At the DFT-PBEsol level, Hg2 Te3 Zn1 (P3m1) (remark: without LO-TO splitting) shows a highest Γ-point phonon frequency of 177 1/cm.
At the DFT-PBEsol level, TiNbN2 (P-6m2) (on the lattice of TiMoN2) shows a ρλ figure of merit for basal-plane transport of 9.751 10⁻¹⁶ Ω m² and a product of resistivity and electron mean free path along the c direction of 19.78 10⁻¹⁶ Ω m².
At the PET-OMat-S (machine-learned potential) level, tetragonal yttrium dicarbide (remark: without LO-TO splitting) shows a highest Γ-point phonon frequency of 1639 1/cm.
According to DFT-PBEsol, hexagonal cadmium sulfide has an elastic stiffness constant C13 of 45.39 GPa, an elastic stiffness constant C33 of 95.71 GPa, an elastic stiffness constant C44 of 15.01 GPa, a ν (Hill average) of 0.371, a vL (polycrystal) of 4.188 km/s and a polycrystalline transverse sound velocity of 1.893 km/s. In experiments on it, the C13 is 51 GPa, the C33 is 93.8 GPa (wurtzite, 300 K), the C44 is 15.04 GPa (hexagonal, single crystal, constant electric field), the Poisson's ratio is 0.38, the longitudinal speed of sound is 4.5 km/s (single crystal, 300 K, piezoelectrically active mode) and the transverse speed of sound is 1.8 km/s (300 K).
According to DFT-PBEsol, rock-salt CaSe (Fm-3m) (+2% biaxial strain in the (001) plane) has a lowest ω_opt(Γ) (< 0 if imaginary) of 156.3 1/cm, an orientation-averaged phonon thermal conductivity at room temperature of 11.62 W m-1 K-1, a κL perpendicular to c at room temperature of 10.43 W m-1 K-1, a lattice thermal conductivity parallel to c (300 K) of 13.99 W m-1 K-1 and a Tr(κL)/3 at room temperature with zero isotopic mass variance of 12.48 W m-1 K-1.
At the BLYP level, Al1 Mo1 Ru2 (P4/mmm) (on the lattice of TiRu2Al) shows a calculated band-gap energy of 0.00 eV.
At the TPSS level, tetragonal strontium carbide shows an atomic volume of 19.2 Å³/atom. Experimentally, it has a volume of 19.09 Å³/atom (diffraction).
According to DFT-r2SCAN, rhombohedral Sb (R-3m) (+1% uniaxial strain along [1-100]) (remark: doubtful) has a DOS within ~0.2 eV of EF of 0.080 states/eV per atom.